Simulation summary

formula & space group & system & method & remark & highest optical phonon frequency at Γ [cm⁻¹] & lab value \\
\hline
rhombohedral Hf2ZrCAs & R3m, rhombohedral & - & PET-MAD-S 1.6 (machine-learned potential) & without LO-TO splitting & 499 & - \\
HfRuN2 & P-3m1 & - & PET-OMat-S (machine-learned potential) & without LO-TO splitting & 427 & - \\
tetragonal CdCrO4 & I41/amd, tetragonal & - & RPBE & without LO-TO splitting & 880 & - \\
tetragonal MgZn3O4 & P-4m2, tetragonal & uniaxially strained by +3% along [110] & MACE-MPA-0 (machine-learned potential) & without LO-TO splitting & 558 & - \\
monoclinic HgZn5S4Se2 & Cm, monoclinic & - & Stillinger-Weber (force field) & without LO-TO splitting & 449 & - \\
tetragonal InGaN2 & P-4m2, tetragonal & - & GFN1-xTB (tight binding) & without LO-TO splitting & 437 & - \\
rhombohedral Hg2Cd5S6Te & R3m, rhombohedral & - & Stillinger-Weber (force field) & without LO-TO splitting & 372 & - \\
trigonal Zn4SSeTe2 & P3m1, trigonal & - & Stillinger-Weber (force field) & without LO-TO splitting & 414 & - \\
MgScAlO4 & R3m & +0.5% biaxial strain in the (0001) plane & PBE & without LO-TO splitting & 704 & unstrained MgScAlO4 (alloy, R-3m): highest zone-centre phonon = 840 cm⁻¹ (polarised Raman scattering) \\
monoclinic HfRuTi2O8 & C2/m, monoclinic & - & MACE-MPA-0 (machine-learned potential) & without LO-TO splitting & 711 & - \\
LiCr3O8 & Pnnm & - & PBEsol & not the ground state; without LO-TO splitting & 1050 & - \\
HgAgO & F-43m & - & PBE & without LO-TO splitting & 122 & - \\